Compound & Space group & System & Theory & Result & experimental value \\
\hline
scrutinyite-type tin dioxide & - & - & GW (G₀W₀@PBE) & calculated minimum direct energy gap 2.703 eV & SnO2 (Pbcn): band gap = 3.74 eV (film, optical transmission) \\
CsCl-type YRh & - & - & GGA-PBEsol & mass density 8.198 g/cm³; average distance from each atom to its closest neighbor 2.933 Å; lattice parameter along the a axis 3.387 Å; average distance from the Y site to its 8 nearest neighbors 2.933 Å & a = 3.41 Å (CsCl type, 298 K) \\
aluminum antimonide & - & - & PBE0 & calculated minimum direct energy gap 2.754 eV & smallest direct gap = 2.22 eV (zincblende) \\
MgMnSb$_2$ & P4/nmm & - & PET-OMat-S (machine-learned potential) & cell volume per atom 22.1 Å³ per atom & - \\
Cu$_2$TiWO$_6$ & R3 & - & HSE & calculated VBM–CBM gap 1.40 eV & - \\
Si2ZrO6 & Immm & - & r²SCAN & mass density 4.237 g/cm³; average distance from each atom to its closest neighbor 1.737 Å; lattice parameter along the a axis 4.546 Å; unit cell dimension b 5.016 Å; c-axis length 8.366 Å; average distance from the Si site to its 8 nearest neighbors 2.179 Å & - \\
Hf$_2$Ti$_3$SiCN$_3$ & Imm2 & at 1.5 GPa & GGA-PBEsol & maximum first-shell bond length around carbon 2.256 Å; volumetric strain -1.005 % & - \\
ordered MoSe$_{0.5}$Te$_{1.5}$ & P3m1 & - & PBE+D3(BJ) & lattice parameter along the a axis 3.440 Å; c-axis length 13.44 Å; mass density 7.880 g/cm³; average distance from each atom to its closest neighbor 2.657 Å; minimum first-shell distance around Te 2.706 Å; maximum first-shell bond length around tellurium 2.718 Å & - \\
chalcopyrite-type LiPN$_2$ & - & -1.5% biaxial strain in the (001) plane & HSE06@PBE & calculated minimum direct energy gap 5.929 eV & - \\
HfPt$_3$Te$_8$ & C2/m & - & PBE+D3(BJ) & average distance from the Te site to its 3 nearest neighbors 2.758 Å & - \\
InGa$_2$BN$_4$ & Cm & at 5 GPa & GGA-PBEsol & cell volume per atom 10.5 Å³ per atom & - \\
NbZrTiO$_6$ & P3m1 & - & GGA-PBE & magnetic moment per atom 0.11 μB/atom & - \\